formula & space group & case & experimental value & method & average volume per atom [Å³/atom] \\
\hline
tetragonal Ga₄CoRu₃La₂ & P4̄m2 & - & - & HSE12s & 18.5 \\
orthorhombic PtLa₂ & Pnma & - & - & PBEsol & 27.5 \\
monoclinic HfIn₂Br₂I₄ & C2/m & - & - & MACE-MPA-0 (machine-learned potential) & 41.1 \\
body-centered tetragonal NbO₂ & I4₁/a & - & volume 11.72 Å³/atom (diffraction) & PBEsol & 11.6 \\
Cs2CrClBr5 & I4mm & +1.2% biaxial strain in the (001) plane & - & PBEsol & 31.7 \\
monoclinic BiSnIn & Cm & - & - & PBEsol & 30.3 \\
cubic RuCr₂ & Fd3̄m & external pressure of 4.5 GPa & - & GAM & 12.0 \\
rhombohedral AuPd₂Sr₄ & R3̄m & R3̄m ordering, 100% unlike pairs & - & PBEsol & 29.0 \\
Cd4ZnSe5 & I-4 & -1.2% biaxial strain in the (001) plane & - & Stillinger-Weber (force field) & 26.3 \\
tetragonal Ce₂Se₂BrCl & P4̄m2 & uniaxially strained by +1% along [001] & - & r2SCAN & 25.8 \\
monoclinic Al₈Rh₅Ir & P2/m & (001) plane strained biaxially by +0.75% & - & PET-OMat-S (machine-learned potential) & 15.1 \\
trigonal Al₃InSbAs₃ & P3m1 & - & - & PET-MAD-S 1.6 (machine-learned potential) & 25.8 \\
cubic PbCsBr₃ & - & uniaxially strained by +1% along [110] & unstrained PbCsBr3 (Pm-3m): volume 40.45 Å³/atom (diffraction) & r2SCAN & 42.1 \\
tetragonal FeMoTi₆ & I4/mmm & uniaxially strained by +1.5% along [001] & - & PET-OMat-S (machine-learned potential) & 16.0 \\
tetragonal CrLi₂NaO₄ & I4̄2m & external pressure of 2.5 GPa & - & PBEsol & 10.6 \\
tetragonal FeLaSi & P4/nmm & (100) plane strained biaxially by +1.5% & - & SevenNet-0 (machine-learned potential) & 20.4 \\